Calculated properties

We ran HSE06 hybrid DFT on CsCN5 (P21/c) and found that its theoretical band gap is 3.6 eV. When PaHTeBr (R3m) is calculated with HSE06 hybrid DFT, the theoretical band gap is 1.8 eV. We ran r²SCAN+U on Ba3CuSb2O9 (Cc) and found that its theoretical band gap is 1.4 eV. When SrIrGa5 (P4/mmm) is calculated with r2SCAN meta-GGA, the theoretical band gap is 0.0 eV. When K2Ce2VS6 (C2/m) is calculated with HSE06 hybrid DFT, the theoretical band gap is 0.3 eV. We ran HSE06 hybrid DFT on Mg2MnIn3S8 (C2/m) and found that its theoretical band gap is 0.5 eV. We ran r2SCAN meta-GGA on Ag5BiS4 (Pmmn) and found that its theoretical band gap is 0.2 eV. When CsTbTe4 (P4/nbm) is calculated with HSE06 hybrid DFT (remark: 4f levels left out), the theoretical band gap is 0.7 eV. We ran r²SCAN+U on InPu2F8 (Cm) and found that its theoretical band gap is 0.0 eV. We ran HSE06 hybrid DFT on Li2Si3O7 (Pbcm) and found that its theoretical band gap is 7.2 eV. We ran HSE06 hybrid DFT on Rb2LaYSe4 (P2/m) and found that its theoretical band gap is 2.8 eV. We ran r2SCAN meta-GGA on YCu2GaAl (Imm2) and found that its theoretical band gap is 0.0 eV. We ran HSE06 hybrid DFT on C28H34Cl4Cu2N4O2 (P1) and found that its theoretical band gap is 2.9 eV. When CsBS2 (R-3c) is calculated with HSE06 hybrid DFT, the theoretical band gap is 3.9 eV. We ran HSE06 hybrid DFT on NaLiTiS3 (P21/m) and found that its theoretical band gap is 1.7 eV. We ran HSE06 hybrid DFT on C18H28CuF2N4O6 (P-1) and found that its theoretical band gap is 4.0 eV. When PbAcO2Br (I4mm) is calculated with HSE06 hybrid DFT, the theoretical band gap is 3.5 eV. We ran HSE06 hybrid DFT on C13H16FN5O2S2 (P-1) and found that its theoretical band gap is 4.2 eV. When KMgBO3 (P213) is calculated with HSE06 hybrid DFT, the theoretical band gap is 6.2 eV. When NaBe2InF8 (C2/m) is calculated with HSE06 hybrid DFT, the theoretical band gap is 6.9 eV. When K2TiTeS2 (Cmcm) is calculated with HSE06 hybrid DFT, the theoretical band gap is 1.4 eV. We ran HSE06 hybrid DFT on strontium pyrotantalate (Cmc21) and found that its theoretical band gap is 4.5 eV. When Sr2Ta2O7 (Cmcm) is measured, the band gap is 4.6 eV. When 39H-silicon carbide is calculated with HSE06 hybrid DFT, the theoretical band gap is 2.8 eV. As measured, SiC (4-layer polytype, P63mc) has a band gap of 3.27 eV (optical). We ran HSE06 hybrid DFT on Tl2Ti4O9 (C2/m) and found that its theoretical band gap is 4.0 eV. We ran r²SCAN+U+rVV10 on Cd2FeI6 (C2/m) and found that its theoretical band gap is 2.4 eV. When La2MnCuAs2O2 (P-4m2) is calculated with HSE06 hybrid DFT, the theoretical band gap is 0.0 eV. We ran HSE06 hybrid DFT on ordered Cs0.75K0.25I (Cmmm) and found that its theoretical band gap is 4.9 eV. When CeYTe3 (Cmcm) is calculated with HSE06 hybrid DFT, the theoretical band gap is 0.5 eV. When Rb2PbCeS4 (P2/m) is calculated with HSE06 hybrid DFT, the theoretical band gap is 1.4 eV. We ran r2SCAN meta-GGA on NbFeSn2 (I4mm) and found that its theoretical band gap is 0.0 eV. When Rh2PdPt9 (P4/mmm) is calculated with HSE06 hybrid DFT, the theoretical band gap is 0.0 eV. We ran HSE06 hybrid DFT on LaYSc2Se4 (P2/m) and found that its theoretical band gap is 0.0 eV.